Within DFT (r2SCAN), ZrCaLi2As4 (space group P4mm, No. 99) (+1.5% biaxial strain in (110), no Poisson relaxation) is found to have an avg. NN distance rNN of 2.699 Å, a shortest Ca–X distance (X in the first shell) of 3.012 Å and a longest Ca bond length in the first coordination shell of 3.229 Å.
Ga4V2Sc (space group I4/mmm, No. 139) (under 8 GPa pressure) was studied in TM, where its DOS near EF (about ±0.2 eV) equals 0.477 states/eV per atom.
InBi2S4I (space group C2/m, No. 12) (+3% biaxial strain in (001), no Poisson relaxation) was studied in TASK, where its calculated band-gap energy equals 1.88 eV.
AlSc4Mg3 (space group P4/mmm, No. 123) was studied in MS-B86bl, where its DOS near EF (about ±0.2 eV) equals 0.860 states/eV per atom.
Within hybrid DFT (HSE06), GaNi2Mg (space group P42/mmc, No. 131) (remark: doubtful: it includes the strain energy of another functional's geometry) is found to have a relative energy vs. Fm-3m ordering of 11.56 meV/atom.
Within DFT (PBEsol), NiIrZr2Ge4 (space group Pm, No. 6) is found to have a volume of 16.8 Å^3/atom.
Within rVV10, C46H26Br6N8O12 (space group P-1, No. 2) (under 3 GPa pressure) (remark: doubtful) is found to have a hole effective mass (harmonic mean over directions) of 3.101 m_0.
Within MS-PBEl, AgIn2P (space group Cmcm, No. 63) (keeping the Na2AgP lattice) is found to have a DOS near EF (about ±0.2 eV) of 0.376 states/eV per atom.
Within DFT (PBEsol), NiSrF6 (space group R-3, No. 148) is found to have an electron band mass of 3.87 m_0.
Cu3ScO6 (space group Cmmm, No. 65) ([010] axis strained uniaxially by -0.5%) was studied in optB88-vdW, where its DOS near EF (about ±0.2 eV) equals 0.671 states/eV per atom.
Within OFR2, hcp tantalum (space group P63/mmc, No. 194) is found to have a volume of 18.2 Å^3/atom. Experiment gives Ta (P-421m) a volume of 18.41 Å³/atom (diffraction).
Within Stillinger-Weber (force field), Zn3Cd2Se5 (space group I-4m2, No. 119) (+2.4% (001) biaxial strain) is found to have a volume of 25.2 Å^3/atom.